crystal & space group & method & lattice constant a [Å] & lattice constant c [Å] & experiment \\
\hline
stannite-type CuZn$_2$GaS$_4$ & - & r²SCAN & 5.358 & 10.63 & a = 5.363, c = 10.587 Å (299 K, diffraction) \\
Co1 Pd1 Zr4 & P4/mcc & r²SCAN & 6.492 & 5.471 & - \\